DFT results

With r2SCAN meta-GGA, we obtain for PbZrO₂Se (P4/mmm) (under an applied pressure of 6 GPa) a volume of 18.0 Å³/atom.

With PET-OMat-S (machine-learned potential), we obtain for an atomically thin sheet of ordered W₀.₅Mo₀.₅S₂ (remark: without LO-TO splitting) a highest zone-center phonon frequency of 447 cm-1.

With GGA-PBE, we obtain for Au₄InSb (F-43m) a volume of 21.1 Å³/atom.

Calculations on cubic perovskite PTO (starting from the Pm-3m structure) with DFT-LDA yield a theoretical band gap of 1.47 eV.

Calculations on Sr₂Ca₂As₂O (Cmm2) ((100) biaxial strain, ε = +2%) with r2SCAN meta-GGA yield a mean electron effective mass of 0.32 m_e.

With r2SCAN meta-GGA, we obtain for PtPd3Si4 (R3) a density of 8.971 g/cm³, a mean distance to the nearest neighbour of 2.480 Å, a lattice constant a of 6.865 Å, a lattice constant c of 8.526 Å and a mean distance from the Pd site to its 13 nearest neighbours of 2.821 Å.

With GW (G0W0@PBE), we obtain for Rb2TaNbO6 (Fm-3m) (on the lattice of K2TaNbO6) a theoretical band gap of 2.68 eV.

With PBE+D3(BJ), we obtain for Bi₇Br₃ (C2/m) a density of 8.540 g/cm³, a mean distance to the nearest neighbour of 2.997 Å, a lattice constant a of 17.72 Å, a lattice constant b of 5.102 Å, a lattice constant c of 7.502 Å and a β of the conventional cell of 102.5 °.

With GGA-PBEsol, we obtain for CrWN₂ (P-3m1) (+2% [0001] uniaxial strain, lateral dimensions fixed) (remark: doubtful) a density of states within about 0.2 eV of the Fermi level of 0.669 states/eV per atom, a mean Fermi velocity of 4.577 10⁵ m/s, an energy relative to the unstrained cell of 9.190 meV/atom and a uniaxial stress, positive in tension of 16.02 GPa.

With EAM (force field), we obtain for FeAuNi₂ (R-3m) an elastic constant C44 of 37.31 GPa, a Poisson's ratio (Hill average) of 0.378, a longitudinal speed of sound in a polycrystal of 3.886 km/s, a transverse speed of sound in a polycrystal of 1.720 km/s and an elastic Debye temperature of 246.2 K.

Calculations on Si3Ge13 (P3m1) with GGA-PBE yield a volume of 23.1 Å³/atom.

With SevenNet-l3i5 (machine-learned potential), we obtain for Co3Pt2Ni3 (P-4m2) (+1.6% biaxial strain in the (001) plane) an energy relative to the unstrained cell of 5.188 meV/atom and a mean in-plane stress, positive in tension of 4.062 GPa.

With GGA-PBE, we obtain for ordered MgSe₀.₄Te₀.₆ (C2/m) a shortest distance from Mg to its first shell of neighbours of 2.719 Å and a longest distance from Mg to its first shell of neighbours of 3.059 Å.

Calculations on platinum(IV) sulfide (P-3m1) with PBE+D3(BJ) (remark: without LO-TO splitting) yield a highest zone-center phonon frequency of 330 cm-1. Experiment gives PtS2 (P-3m1) a highest zone-centre phonon of 343 cm⁻¹ (film, Raman).

Calculations on MoSeTe (P6₃mc) ((0001) biaxial strain, ε = -1%) with GGA-PBE yield a theoretical smallest direct gap of 1.233 eV.

With GGA-PBEsol, we obtain for ordered Zr₀.₄Ti₀.₆N (I4/mmm) a lattice constant a of 3.091 Å, a lattice constant c of 21.83 Å, a density of 6.305 g/cm³, a mean distance to the nearest neighbour of 2.128 Å, a shortest distance from Zr to its first shell of neighbours of 2.186 Å and a longest distance from Zr to its first shell of neighbours of 2.223 Å.